Computed values

r²SCAN gives the (111) surface of LiFeSi2 (lithium iron silicide) in Fm-3m, #225 (no spin) a work function of 3.33 eV.
HSE gives tantalum(V) oxide in Pmmn, #59 a net magnetic moment of 0.00 μB per atom.
HSEsol predicts that aluminum antimonide in F-43m, #216 has a volume of 28.8 Å³ per atom. In experiments on AlSb (F-43m), the volume is 28.86 Å³/atom (diffraction).
r²SCAN gives gadolinium pyrosilicate(20-1) in C2/m, #12 a surface energy of 1.19 J/m².
r²SCAN predicts that In2Bi3 intermetallic in I-43d, #220 has a volume of 32.6 Å³ per atom.
r²SCAN gives tin(II) selenide(100) in Pnnm, #58 an ionization potential of 4.55 eV. Experiment gives SnSe (orthorhombic (GeS-type, Pnma)) an ionisation energy of 4.92 eV ((100) face, XPS secondary cut-off).
r²SCAN predicts that Ti2NbO6 (titanium niobium oxide) in I41/amd, #141 has a largest atomic moment of 0.20 μB, a magnetisation of 0.00 T, a size of the spin polarisation at Fermi level of 0.00 % and a lead of parallel spins over the best other order of -8 meV per magnetic atom.
r²SCAN predicts that SrNd2B15H2 in I4/mmm, #139 has a volume of 10.3 Å³ per atom.
r²SCAN gives Hf4CN3 in Pm-3m, #221 a root-mean-square Fermi velocity of 9.87 10⁵ m/s, a plasma frequency along a of 7.53 eV, a plasma frequency along b of 7.53 eV and a plasma frequency along c of 7.53 eV.
GGA-PBEsol predicts that SmNiC2 (samarium nickel carbide) in Amm2, #38 has a resistivity at 300 K of a square wire 8 nm wide of 51.5 μΩ cm.
GGA-PBEsol predicts that D019 Ti3In has a net magnetic moment of 0.00 μB per atom.
r²SCAN predicts that ordered BeTe0.5Se0.5 in Pna21, #33 has a lattice thermal conductivity along a at 300 K by the Boltzmann equation in r2SCAN of 33.56 W/(m K), a lattice thermal conductivity along b at 300 K by the Boltzmann equation in r2SCAN of 32.77 W/(m K), a lattice thermal conductivity along c at 300 K by the Boltzmann equation in r2SCAN of 36.91 W/(m K), a free path beyond which half of the heat is carried at 300 K by the Boltzmann equation in r2SCAN of 201.8 nm, a mean lattice thermal conductivity with one isotope of each element at 300 K by the Boltzmann equation in r2SCAN of 51.52 W/(m K) and a share of the heat-carrying phonons' scattering that is by four-phonon collisions at 300 K by the Boltzmann equation in r2SCAN of 5.0 %.